Computed values

Task: estimate the Boltzmann equation in r²SCAN+U result for PtCu<sub>2</sub>Y<sub>2</sub>SrBa<sub>2</sub>O<sub>10</sub> in C2/m, #12.
Answer: relative contribution of phonon coherences to the lattice thermal conductivity at room temperature (BTE, r2SCAN+U) 10.37 % and r2SCAN+U BTE mode-averaged phonon linewidth normalized by frequency at room temperature 2.02 %

Task: estimate the DFT (PBEsol) result for TiSc<sub>4</sub>N<sub>5</sub> in C2/m, #12.
Answer: phonon contribution to the resistivity at room temperature along the best-conducting axis 14.68 μΩ cm, electrical resistivity anisotropy ratio (max/min) 1.31, ρ<sub>ph</sub>(77 K) from Ziman's resistivity formula 0.63 μΩ cm, phonon-limited temperature coefficient of resistivity α (300 K) 0.515 % per K, Drude relaxation time at room temperature 18.5 fs and DFT-PBEsol intraband plasma frequency 4.05 eV

Task: estimate the r²SCAN0 result for Nb<sub>2</sub>ScO<sub>6</sub> in P4<sub>2</sub>/mnm, #136.
Answer: calculated bandgap 2.23 eV

Measurements on DyAsO4 (I41/amd) find a volume of 13.10 Å³/atom (diffraction).
Q: What does r²SCANh give for DyAsO<sub>4</sub> in I4<sub>1</sub>/amd, #141?
A: The average volume per atom is 13.0 Å³ per atom.

Task: estimate the r²SCAN+DMFT at 600 K with J = 0.2 eV and a fixed double counting result for Co2CrGa in Fm-3m (j: 0.2, double counting: fixed, bands: r2scan, kelvin: 600).
Answer: relative resistivity variation (assumed scattering rate 1/τ → 0.1/τ) 65 %

Task: estimate the r2SCAN meta-GGA result for Cr<sub>5</sub>Se<sub>8</sub>(20-1) surface in C2/m, #12.
Answer: γ<sub>surf</sub> 0.26 J/m2

As measured, AlNi3 (L12, Pm-3m) has a density of 7.4 g/cm³. As measured, AlNi3 (L1_2, Pm-3m) has a cohesive energy of 4.62 eV per atom.
Q: What does r2SCAN meta-GGA give for γ′-AlNi<sub>3</sub> (non-spin-polarized)?
A: The ρ<sub>calc</sub> is 7.73 g/cc, the cohesive energy E<sub>c</sub> is 4.78 eV atom⁻¹ and the D(E<sub>F</sub>) is 1.291 per eV per atom.

Task: estimate the HSE06 hybrid DFT result for AuZnRbS<sub>2</sub> in Cccm, #66.
Answer: calculated smallest direct band-gap energy E<sub>g</sub>,dir 2.78 eV

Q: What does DFT (PBEsol) give for the (110) surface of SrNiIn4 in Cmcm (no spin)?
A: The vacuum work function is 3.52 eV.

Task: estimate the r2SCAN meta-GGA result for AgGaSnS4 in I-4.
Answer: formation energy per atom -0.55 eV atom⁻¹

Q: What does r²SCAN, for the best-conducting or the mean polarisation give for Hf2CoCuGe2 in P3m1?
A: The photon energy at which the interband ε<sub>2</sub> reaches 1 for the best-conducting or the mean polarization is 0.57 eV.

Task: estimate the HSE06 hybrid DFT result for Rb2Mn3O4 in Ibam.
Answer: calculated bandgap 2.38 eV

Task: estimate the AMSET (on r²SCAN's bands) result for SiS<sub>2</sub> in P2<sub>1</sub>/c, #14.
Answer: electron mobility in the photodiode 39.2 cm²/Vs and μ<sub>p</sub> in the photodiode 9.7 cm²/Vs

Task: estimate the HSE06 hybrid DFT result for MnMg<sub>3</sub>Se<sub>4</sub> in P-43m, #215.
Answer: calculated smallest direct band-gap energy E<sub>g</sub>,dir 3.34 eV and calculated band gap in the presence of spin-orbit coupling 3.27 eV

In experiments on Nb2Ca3O8 (phase not stated), the density is 4.23 g/cm³.
Q: What does r²SCANh give for Nb<sub>2</sub>Ca<sub>3</sub>O<sub>8</sub> in R-3m, #166?
A: The calculated smallest direct band-gap energy E<sub>g</sub>,dir is 5.72 eV, the ρ<sub>calc</sub> is 3.86 g/cc and the formation energy with respect to competing phases is 122 meV atom⁻¹.

Task: estimate the HSE06 hybrid DFT result for FeO in C2/c, #15.
Answer: phonon MFP at 50% of cumulative κ<sub>L</sub> at room temperature from the HSE06 Boltzmann transport equation 15.6 nm and fraction of the scattering of heat-carrying phonons arising from four-phonon (4ph) processes in an HSE06 Boltzmann transport calculation at room temperature 8.1 %

Q: What does Meep, on r²SCAN give for Bi<sub>6</sub>In<sub>2</sub>Sr<sub>5</sub> in Pbam, #55?
A: The 248 nm extinction ratio as a wire-grid polarizer is 22.2 dB and the WGP transmittance at 248 nm is 46 %.

Q: What does at 0 K, r²SCAN give for Mg2CdZn2Te5 in C2?
A: The maximum r<sub>ij</sub>^S is 4.14 pm/V, the maximum clamped electro-optic figure of merit n³r is 67.9 pm/V and the largest clamped electro-optic figure of merit n³r/ε with ε along the field is 7.38 pm/V.

Q: What does r2SCAN meta-GGA give for Ti6Re5Sn in Immm?
A: The spectral bandwidth of optical hyperbolicity is 0.00 eV, the CIELAB chroma is 2, the CIELAB lightness is 79, the colour coordinate a* is -1, the b* (yellowness/blueness) is 2 and the minimum plasma energy over polarizations is 3.01 eV.

Task: estimate the r2SCAN meta-GGA result for CdCuPd<sub>2</sub> in P4/mmm, #123 (wavelength: 248, thickness: 10).
Answer: minimum plasma energy over polarizations 5.74 eV, ω<sub>p</sub>,mid/ω<sub>p</sub>,max (principal values) 0.95, R(248 nm) 37 %, −ε′/ε″ (248 nm) 0.20, CIELAB lightness 82 and colour coordinate a* 1

Task: estimate the HSE06+D3 result for InZnAsS in R3m, #160.
Answer: net magnetization 0.00 μB/atom

Q: What does r²SCAN+U give for BaFe<sub>2</sub>P<sub>2</sub>O<sub>7</sub>F<sub>2</sub> in Pmmn, #59?
A: The phonon mean free path at 50% cumulative lattice thermal conductivity at room temperature (BTE, r2SCAN+U) is 13.4 nm and the Γ<sub>4ph</sub>/Γ<sub>total</sub> of heat-carrying phonons at room temperature (r2SCAN+U, BTE) is 13.1 %.

Experimentally, ZnO2H2 (P212121) has a density of 3.05 g/cm³ (288 to 298 K).
Q: What does HSE06+D3 give for wülfingite (ZnO<sub>2</sub>H<sub>2</sub>)?
A: The calculated smallest direct band-gap energy E<sub>g</sub>,dir is 4.94 eV, the ρ<sub>calc</sub> is 3.21 g/cc and the formation energy with respect to competing phases is 11 meV atom⁻¹.

Task: estimate the HSE06, with r²SCAN's spin-orbit correction result for As2Te3 in P21/c.
Answer: calculated band gap energy E<sub>g</sub> of the photodiode material 1.08 eV